Computed values

formula & space group & system & method & result & experiment \\
\hline
Ta-Nb-Ti-Co compound TaNb$_2$TiCo$_8$ & No. 156 & +1.5% uniaxial deformation along [0001], cell otherwise fixed & PBE & magnetic moment 0.34 μB per atom & - \\
A15 V3Ir & Pm-3n & - & PET-MAD-S 1.6 (machine-learned potential) & volume 13.4 Å³ per atom & volume = 13.70 Å³/atom (diffraction) \\
lutetium lanthanum gallium oxide (Lu$_3$La$_3$Ga$_2$O$_{10}$) & No. 42 & - & HSE06 & calculated band gap 1.42 eV & - \\
iron antimonide (Fe$_3$Sb) & No. 221 & - & PET-OMat-S (machine-learned potential) & volume 13.6 Å³ per atom & - \\
HgBe$_3$S$_2$Te$_2$ & No. 160 & - & MACE-MPA-0 (machine-learned potential) & shear modulus (Hill average) 25.69 GPa; Young's modulus (Hill average) 66.66 GPa; elastic constant C11 86.06 GPa; elastic constant C12 39.37 GPa; elastic constant C13 30.73 GPa; elastic constant C33 123.2 GPa & - \\
Si$_2$CGe & No. 122 & (001) plane strained biaxially by +2% & GFN1-xTB (tight binding) & calculated band gap 0.71 eV & - \\
cadmium cobalt oxide (CdCo$_2$O$_3$) & No. 8 & - & r2SCAN & density of states within about 0.4 eV of the Fermi level 0.101 states/eV per atom; spin polarisation near the Fermi level -75.15 %; largest spin moment on one atom 2.646 μB & - \\
Ca-Mn-Ga compound CaMn$_2$Ga$_3$ & No. 63 & - & PBE & formation energy -0.20 eV per atom & - \\
Pb$_2$LuAsSe$_6$ & No. 123 & - & PBEsol & formation energy -0.29 eV per atom & - \\
LiBiTi2O6 & R3 & +1.5% biaxial strain in the (0001) plane & PET-OMAD-S (machine-learned potential) & volume 11.5 Å³ per atom & - \\
Pt$_3$Se$_4$S$_2$ & - & two-dimensional crystal & PBE & electron affinity 4.40 eV & - \\
SnSSe & No. 10 & - & PBE+D3(BJ) & volume 24.1 Å³ per atom & - \\